DFT results

r²SCAN gives Cu₃Li₂O₁₄Se₄ (#15) a volume of 12.8 Å³/atom.
Experiment gives Co2LaSi2 (I4/mmm) a volume of 16.27 Å³/atom (diffraction). r²SCAN gives ThCr2Si2-type Co₂LaSi₂ a volume of 16.2 Å³/atom.
r²SCAN predicts that InMg₃Sn₂ (#65) has a volume of 23.2 Å³/atom.
r2SCAN+rVV10 gives BiInS₂ (#166) a volume of 25.6 Å³/atom.